At the RPA@r2SCAN level, MoTlOF2 in Imma (Imma order) (remark: doubtful: it includes the strain energy of another functional's geometry) shows a formation energy of -1.70 eV per atom.
At the r2SCAN+rVV10 level, WMo3S6Se2 in Imm2 (at 1 GPa) shows a mean electron effective mass of 0.62 electron masses.
At the LDA level, Ag2MnSiS4 in I-42m (spins 120° spiral) shows a net magnetic moment of 0.00 μB per atom.
According to PBEsol, Au<sub>2</sub>TiF<sub>6</sub> in No. 162 (remark: doubtful: the cell is unstable against strain in DFT) has an elastic constant C11 of 65.57 GPa, an elastic constant C12 of 58.68 GPa, an elastic constant C13 of 74.02 GPa, an elastic constant C33 of 180.2 GPa and an elastic constant C44 of -35.76 GPa.
According to MACE-MPA-0 (machine-learned potential), Ir<sub>10</sub>CuPd in No. 187 has a formation energy of 0.09 eV per atom.
At the r2SCAN level, AgAlS<sub>2</sub> in No. 38 shows a volume of 21.1 Å³ per atom. Measurements on AgAlS2 (P3m1) find a volume of 18.14 Å³/atom (diffraction).
According to vdW-DF3-opt2, ordered Na<sub>0.75</sub>Li<sub>0.25</sub>Se in No. 38 has a calculated smallest direct gap of 1.182 eV.
At the PBEsol+D3(BJ) level, Hf<sub>2</sub>NbMo<sub>3</sub> in No. 166 shows a density of states within about 0.2 eV of the Fermi level of 0.581 states/eV per atom.